ZnIn2S4 in P-42m by PET-OMat-S (machine-learned potential) => average volume per atom 24.7 Å^3/atom [observed: ZnIn2S4 (R3m): volume = 22.65 Å³/atom (diffraction)]
Pt₃Sn₂ in Pnma, #62, (110)-oriented surface, 8.9 Å slab by N12 => workfunction 4.36 eV